Computed values

| Formula | Space group | Case | Theory | Remark | Result | measured |
|---|---|---|---|---|---|---|
| trigonal ordered In₀.₅Al₀.₅N | P3m1, No. 156 | - | LDA | doubtful | average high-frequency dielectric constant 6.069 | - |
| hexagonal TiSiC₂ | P6₃mc, No. 186 | ε_biax = +0.8% in the (112̄0) plane | PBE | doubtful | average high-frequency dielectric constant 12.83; n_avg (long-wavelength limit, mean over directions) 3.581 | - |
| rhombohedral ordered Mg₀.₅Cd₀.₅Se | R3m, No. 160 | ε_biax = +0.5% in the (101̄0) plane | PBE | doubtful | average high-frequency dielectric constant 5.930; n_avg (long-wavelength limit, mean over directions) 2.435 | - |
| SnSSe | P2/m | +3% uniaxial strain along [001], other dimensions held | PBE+D3(BJ) | doubtful | average high-frequency dielectric constant 10.21; n_avg (long-wavelength limit, mean over directions) 3.196 | - |
| trigonal Al₃As₂Sb | P3m1, No. 156 | - | PBEsol | doubtful | average high-frequency dielectric constant 10.69; n_avg (long-wavelength limit, mean over directions) 3.270 | - |
| alpha-MgCl2 | R-3m | - | PBE | - | average high-frequency dielectric constant 2.890; n_avg (long-wavelength limit, mean over directions) 1.700; birefringence (ne − no) -0.080 | refractive index = 1.675 (at 589 nm) |
| hexagonal CuLiS | P6₃/mmc, No. 194 | ε_biax = +1% in the (0001) plane | r²SCAN | doubtful | average high-frequency dielectric constant 7.159; n_avg (long-wavelength limit, mean over directions) 2.676 | - |
| zinc-blende BP | F-43m | - | PBEsol | - | average high-frequency dielectric constant 9.306; n_avg (long-wavelength limit, mean over directions) 3.051; birefringence (ne − no) 0.000 | electronic permittivity = 8.2 (zinc-blende), refractive index = 3.251 (at 500 nm, 298 K) |
| wurtzite GaP | P63mc | - | PBE | doubtful | average high-frequency dielectric constant 10.44 | GaP (F-43m): electronic permittivity = 9.04 (300 K) |
| fluorite-type BaF₂ | - | +1.6% [111] uniaxial strain | LDA | - | average high-frequency dielectric constant 2.367 | unstrained BaF2 (Fm-3m): electronic permittivity = 2.1 |
| rhombohedral AgHF₂ | R3̄m, No. 166 | - | PBE | - | average high-frequency dielectric constant 2.346; n_avg (long-wavelength limit, mean over directions) 1.532 | - |
| zinc-blende BeSe | F-43m | - | LDA | - | average high-frequency dielectric constant 6.134; n_avg (long-wavelength limit, mean over directions) 2.477; birefringence (ne − no) 0.000 | electronic permittivity = 6.1 |
| trigonal GaScP₂ | P3m1, No. 156 | - | PBEsol | - | average high-frequency dielectric constant 10.32; n_avg (long-wavelength limit, mean over directions) 3.212 | - |
| YAuO2 | P63/mmc | - | LDA | - | average high-frequency dielectric constant 5.540; n_avg (long-wavelength limit, mean over directions) 2.354; birefringence (ne − no) -0.086 | - |
| wurtzite AlP | - | +1% [112̄0] uniaxial strain | r²SCAN | - | average high-frequency dielectric constant 7.379 | unstrained AlP (cubic, F-43m): electronic permittivity = 7.4 |
| rhombohedral CdK₄P₂ | R3̄m, No. 166 | in the unit cell of K₄ZnP₂ | PBEsol | doubtful | average high-frequency dielectric constant 4.991; n_avg (long-wavelength limit, mean over directions) 2.234 | - |
| CaZnO2 | P3m1 | -4.5% biaxial strain in the (11-20) plane | r²SCAN | - | average high-frequency dielectric constant 3.841; n_avg (long-wavelength limit, mean over directions) 1.960 | - |
| ilmenite-type SnMgO₃ | R3̄, No. 148 | - | PBE | - | average high-frequency dielectric constant 3.884; n_avg (long-wavelength limit, mean over directions) 1.971; birefringence (ne − no) -0.097 | - |
| GaAl2P3 | P3m1 | on the lattice of GaAl2As3 | PBE | doubtful | average high-frequency dielectric constant 9.774 | - |
| rhombohedral MgSiN₂ | R3̄m, No. 166 | - | PBE | - | average high-frequency dielectric constant 5.108; n_avg (long-wavelength limit, mean over directions) 2.260; birefringence (ne − no) -0.073 | - |
| rutile-type CaBr₂ | - | -2% [110] uniaxial strain | PBEsol | - | average high-frequency dielectric constant 3.270; n_avg (long-wavelength limit, mean over directions) 1.808 | - |
| tetragonal ordered AlAs₀.₈Sb₀.₂ | I4̄m2, No. 119 | ε_biax = -1% in the (001) plane | PBEsol | doubtful | average high-frequency dielectric constant 10.20 | - |
| layered hexagonal ScN | - | - | PW91 | doubtful | average high-frequency dielectric constant 8.175; n_avg (long-wavelength limit, mean over directions) 2.859 | ScN (Fm-3m): electronic permittivity = 8.3 (film, spectroscopic ellipsometry), refractive index = 2.46 |
| cubic Cu₄OS | P4̄3m, No. 215 | -1% [111] uniaxial strain | PBEsol | doubtful | average high-frequency dielectric constant 9.947; n_avg (long-wavelength limit, mean over directions) 3.154 | - |